Calculated properties

| crystal | symmetry | case | theory | result | experiment |
|---|---|---|---|---|---|
| CsBe2(BO3)F2 | R32 | - | r²SCANh | computed electronic band gap 7.55 eV | optical gap = 8.23 eV (UV absorption edge) |
| rock-salt AlN | - | - | HSE06 | computed minimum vertical gap between the valence and conduction bands 7.35 eV; density ρ 4.16 g/cm^3; energy above the convex hull of competing phases 145 meV atom⁻¹ | AlN (F-43m): smallest direct gap = 5.93 eV (film, spectroscopic ellipsometry); AlN (P63mc): density = 3.23 g/cm³ (298 K) |
| AgCu₂PS₄ | I4̄ | - | r²SCAN | V/N 18.6 Å3/atom | - |
| AgCuSiTe₄Zn | I4̄ | temperature: 600, bands: hse06, carriers: holes, doping: 19 | AMSET without the carriers' screening of phonons (r²SCAN's bands fitted to HSE06's, with spin-orbit coupling) | AMSET-calculated hole mobility μ_h at 600 K 86 cm² V⁻¹ s⁻¹; AMSET-calculated p-type mobility at 600 K along the axis with the second-highest mobility 81 cm² V⁻¹ s⁻¹; polar optical phonon (POP) fraction of intrinsic hole scattering at 600 K 91 %; inverse hole lifetime due to polar phonons in the impurity-free crystal at 600 K 39.6 per ps; hole mobility at p = 10¹⁹ cm⁻³ and 600 K (AMSET) 59 cm² V⁻¹ s⁻¹; AMSET electrical conductivity at 600 K for a hole concentration of 10¹⁹ cm⁻³ 94 S/cm | - |